First-principles data

crystal  space group  case  experimental value  functional  remark  result
HgLi4Sb2  R-3m, rhombohedral  -  -  DFT (PBEsol)  -  formation energy per atom -0.42 eV per atom
GaMgNiSr  R3m, rhombohedral  -  -  DFT-LDA  -  electronic density of states near the Fermi level (within about 0.2 eV) 0.572 states/eV per atom; mean Fermi velocity ⟨vF⟩ 4.911 10⁵ m/s
MgMnSn  P4/nmm  -  -  DFT-LDA  -  magnetic moment per atom 1.02 Bohr magnetons per atom
LiSeSbS  Pm  on the lattice of LiSeAsS  -  DFT (PBEsol)  -  average nearest-neighbor distance 2.513 Å; average distance from the Sb site to its first coordination shell 2.391 Å
ordered Sc0.5In0.25Al0.25N  C2/m, monoclinic  -  -  PBEsol on HSE06 bands with spin–orbit coupling  -  electron mobility averaged over all directions at room temperature 144.8 cm2/V·s; electron mobility μe in the loading direction at room temperature 131.3 cm2/V·s; electron mobility μe at room temperature averaged over directions normal to the stress axis 151.6 cm2/V·s; μp (∥ stress, 300 K) 152.1 cm2/V·s
ordered Zn0.5Cd0.5S0.25Se0.5Te0.25  Cm, monoclinic  -  -  DFT (r2SCAN)  -  formation energy per atom -0.73 eV per atom
AgNi2PdSn2  Cmmm, orthorhombic  +2.4% biaxial strain parallel to (100)  -  PET-OMat-S (machine-learned potential)  -  lowest ω_opt(Γ) (< 0 if imaginary) 25.76 cm^-1
IrSe2 (iridium diselenide)  P42/mnm, tetragonal  -  -  hybrid DFT (HSE06)  without LO-TO splitting  maximum zone-center phonon frequency (no LO-TO splitting) 289 cm^-1
La3LuO6  P3m1  +1.2% uniaxial strain along [0001]  -  DFT (r2SCAN)  -  ΔE vs. the undeformed cell 0.696 meV per atom; σ (uniaxial, tension positive) 1.210 GPa
CoGe2MnSc  F222, orthorhombic  -  -  DFT (PBEsol)  -  average volume per atom 14.8 Å^3/atom
Mg3SeTe2  I-4m2, tetragonal  -  -  DFT-LDA  -  single-crystal elastic constant C13 38.11 GPa; single-crystal elastic constant C33 51.25 GPa; single-crystal elastic constant C44 18.47 GPa; ν_VRH 0.360; longitudinal sound velocity vl (polycrystalline) 4.070 km/s; polycrystalline transverse sound velocity 1.902 km/s
TaW5  Cmmm, orthorhombic  under an applied pressure of 6 GPa  -  LDA (VWN)  -  electronic density of states near the Fermi level (within about 0.2 eV) 0.390 states/eV per atom
BiOF (bismuth oxyfluoride)  R-3m, rhombohedral  in the ErOF lattice  -  MACE-MPA-0+D3(BJ) (machine-learned potential)  -  lowest ω_opt(Γ) (< 0 if imaginary) 66.32 cm^-1
Pt2S5TaTe  Cm, monoclinic  -  -  r²SCAN+D3(BJ)-ATM  -  electronic density of states near the Fermi level (within about 0.4 eV) 0.247 states/eV per atom
cubic calcium metasilicate perovskite  -  +4.5% biaxial strain parallel to (110)  unstrained CaSiO3 (P-1): volume = 13.26 Å³/atom (diffraction)  CHGNet 0.3.0+D3(BJ) (machine-learned potential)  -  average volume per atom 9.8 Å^3/atom
Mg2O6ScW  R3, rhombohedral  -  -  DFT (PBEsol)  -  electronic density of states near the Fermi level (within about 0.4 eV) 0.537 states/eV per atom; Voigt–Reuss–Hill shear modulus 81.63 GPa; E_Hill 211.1 GPa; single-crystal elastic constant C11 287.2 GPa; single-crystal elastic constant C12 126.4 GPa; single-crystal elastic constant C13 111.0 GPa
HfTaZn  Ima2  -  -  r²SCAN+D3(BJ)-ATM+SOC  -  electronic density of states near the Fermi level (within about 0.2 eV) 0.747 states/eV per atom
O2PbV  R-3m, rhombohedral  ε_[11-20] = -1%, uniaxial  -  BEEF-vdW  -  magnetic moment per atom 0.45 Bohr magnetons per atom
AsGa2InSb2  Imm2, orthorhombic  ε_[001] = +1.5%, uniaxial  -  hybrid DFT (HSE06)  -  calculated direct band gap 0.235 eV
BeHg4Se5  I-4  +1% biaxial strain in the (001) plane  -  vdW-DF2  -  ΔE vs. the undeformed cell 0.634 meV per atom; average in-plane stress (σxx + σyy)/2 (tensile > 0) 0.339 GPa
AuPS2  Cm, monoclinic  -  -  PBEsol on HSE06 bands with spin–orbit coupling  -  electron mobility averaged over all directions at room temperature 107.1 cm2/V·s; hole mobility μh at room temperature (averaged over directions) 35.03 cm2/V·s
hexagonal indium nitride  -  ε_[11-20] = -0.8%, uniaxial  unstrained InN (P63mc): volume = 15.39 Å³/atom (diffraction)  hybrid DFT (HSE06)  -  average volume per atom 15.4 Å^3/atom
Mg2CdZn2Se5  I-4m2  -  -  HISS  -  θD^el 251.1 K
BaSrZn2SiSn  P3m1  -  -  PET-MAD-S 1.6 (machine-learned potential)  -  average volume per atom 27.5 Å^3/atom